orthorhombic TiGeO4 (space group Pmmm), +1% [100] uniaxial strain / HSE06 / calculated E_g: 2.91 eV
tetragonal Ni2BaPAs (space group P4mm), AFM stacking of FM (001) layers / rVV10 / net magnetic moment μ: 0.00 Bohr magnetons per atom
HfTa4C5 (space group C2/m), -2.4% uniaxial strain along [010] / PBEsol / density of states N(E) averaged over approximately E_F ± 0.2 eV: 0.269 states/eV per atom / energy difference ΔE with respect to the unstrained lattice: 10.93 meV per atom / σ_uniaxial (tensile > 0): -13.08 GPa
orthorhombic NiCo8Fe2Mn (space group Cmm2) / PBE / average volume per atom: 11.2 Å3/atom
orthorhombic TiZrSrBaO6 (space group Pmm2) / PBEsol / hole eff. mass (directional harmonic avg.): 1.300 m_0
cubic AgZr3 (space group Pm-3m), biaxial ε_∥ = -0.5%, (001) plane / EAM (force field) (remark: without LO-TO splitting) / highest optical phonon frequency at Γ: 199 cm^-1
rhombohedral NbScC2 (space group R-3m) / rSCAN / calculated E_g: 0.00 eV
orthorhombic TiZrO4 (space group Pmma) / PET-MAD-S 1.6 (machine-learned potential) / average volume per atom: 12.9 Å3/atom
orthorhombic Fe7Mn (space group Cmmm), biaxial ε_∥ = +0.5%, (010) plane / PBEsol / density of states N(E) averaged over approximately E_F ± 0.2 eV: 1.020 states/eV per atom / DOS spin polarization near E_F: 45.29 % / maximum local spin moment: 2.150 μB / energy difference ΔE with respect to the unstrained lattice: 0.669 meV per atom / mean in-plane stress (negative in compression): 2.010 GPa
rhombohedral TiHfO4 (space group R-3m) / r2SCAN / average volume per atom: 9.9 Å3/atom
cubic IrKNa2F6 (space group Fm-3m) / PBEsol / average volume per atom: 17.1 Å3/atom
In4GaP5 (space group Imm2), -1.2% uniaxial strain along [001] / HSE06@PBE / calculated minimum direct band gap: 1.416 eV [lab value: unstrained Ga0.2In0.8P (alloy, F-43m): band gap = 1.54 eV (single crystal, 300 K, direct, absorption)]
Pb2HfTiO6 (space group P4mm), at 20 GPa / HSE06 / calculated minimum direct band gap: 2.978 eV
alpha-TiNBr, biaxial ε_∥ = +1.5%, (001) plane / PBE+D3(BJ) / cell parameter a: 3.397 Å / b: 3.984 Å / c-axis lattice parameter: 8.168 Å / theoretical density: 4.259 g/cm^3 / mean nearest-neighbour (NN) spacing: 2.211 Å / shortest Ti–X distance (X in the first shell): 2.012 Å [lab value: TiNBr (Pmmn): a = 3.349, b = 3.927 Å (quoted experiment, on the paper's own axes)]
orthorhombic BaCl2 (space group Pnma), -3.6% equibiaxial strain in (001), other strain components zero / PBEsol / energy difference ΔE with respect to the unstrained lattice: 19.34 meV per atom / mean in-plane stress (negative in compression): -3.235 GPa
tetragonal CdBeSi2P4 (space group I-4), at a pressure of 8 GPa / PBE / volume change: -7.791 %
PbGe (space group F-43m), +1.5% biaxial strain in the (110) plane / LDA / density of states N(E) averaged over approximately E_F ± 0.2 eV: 0.200 states/eV per atom / avg. Fermi velocity v_F: 7.484 10⁵ m/s
orthorhombic VTi3Si2Ge2 (space group Pmmm), at a pressure of 4 GPa / PET-OMAD-S (machine-learned potential) (remark: without LO-TO splitting) / highest optical phonon frequency at Γ: 373 cm^-1
tetragonal TiZrHf2Se8 (space group I-42m) / HSEsol / calculated E_g: 0.98 eV
ZrPt2Se6 (space group P-3m1), +1.2% biaxial strain in the (0001) plane / rev-vdW-DF2 / cell parameter a: 3.805 Å / c-axis lattice parameter: 16.16 Å / theoretical density: 7.829 g/cm^3 / mean nearest-neighbour (NN) spacing: 2.597 Å / shortest Pt–X distance (X in the first shell): 2.538 Å / distance from Pt to its farthest first-shell neighbor: 2.546 Å
monoclinic WHfO5 (space group Pm) / r2SCAN / cell parameter a: 6.380 Å / b: 3.781 Å / c-axis lattice parameter: 7.496 Å / theoretical density: 8.129 g/cm^3 / mean nearest-neighbour (NN) spacing: 1.898 Å / conventional-cell β: 92.03 degrees
Si7Ge (space group P-43m), -2.4% biaxial strain in the (001) plane / Tersoff (force field) / average volume per atom: 19.8 Å3/atom
matlockite-type BaFCl, biaxial ε_∥ = +1.6%, (001) plane / PBE / strain along the (001) plane normal: -1.770 %
galena (PbS) / rVV10 / hole eff. mass (directional harmonic avg.): 0.146 m_0 / Γ-point frequency of the computational cell's topmost phonon branch: 207.2 cm^-1 [lab value: hole mass = 0.1 m_e]
orthorhombic Zr3HfO8 (space group Amm2), biaxial ε_∥ = -1.5%, (001) plane / PBEsol / hole eff. mass (directional harmonic avg.): 1.196 m_0
SnS2, freestanding sheet, +1% in-plane biaxial strain / PBEsol / electron affinity χ: 5.26 eV
Sr2TiTaO6 (space group P4/mmm) / WC / density of states N(E) averaged over approximately E_F ± 0.2 eV: 0.198 states/eV per atom
tetragonal ZnSnCdO3 (space group P4mm) / PBE+D3(BJ) / calculated minimum direct band gap: 0.944 eV
famatinite AlGa3As4, +3% [100] uniaxial strain / PBEsol+D3 / hole eff. mass (directional harmonic avg.): 0.108 m_0 / energy difference ΔE with respect to the unstrained lattice: 4.893 meV per atom / σ_uniaxial (tensile > 0): 2.349 GPa
Sr2MnFeO6 (space group Fm-3m) / r2SCAN / maximum local spin moment: 3.368 μB
monoclinic AlNa5Se2S2 (space group P21) / PET-OMat-S (machine-learned potential) / average volume per atom: 24.5 Å3/atom
spinel CoNi2S4 (space group Fd-3m), +2.4% biaxial strain in the (001) plane, other dimensions held / PBEsol / density of states N(E) averaged over approximately E_F ± 0.4 eV: 0.563 states/eV per atom / energy difference ΔE with respect to the unstrained lattice: 16.14 meV per atom / mean in-plane stress (negative in compression): 7.065 GPa